Calculated properties

* hexagonal moly disilicide: PET-OMAD-S (machine-learned potential) atomic volume 13.2 Å³/atom [measured: MoSi2 (I4/mmm): volume = 13.42 Å³/atom (diffraction)]
* KFe2As2 [I4/mmm]: PBEsol magnetization M 0.28 μ_B/atom
* ZrWN2 [P-6], -1% biaxial strain in the (10-10) plane: PBE cell length c 5.820 Å, mass per unit volume 10.73 g/cm3, average nearest-neighbor distance 2.098 Å, distance from nitrogen to the closest atom in its first coordination shell 2.004 Å, largest N–ligand distance in the first coordination shell 2.257 Å, lattice strain Δd/d0 of the (10-10) planes 0.762 %
* TiWAlC [No. 187], under an applied pressure of 8 GPa: PBEsol atomic volume 12.7 Å³/atom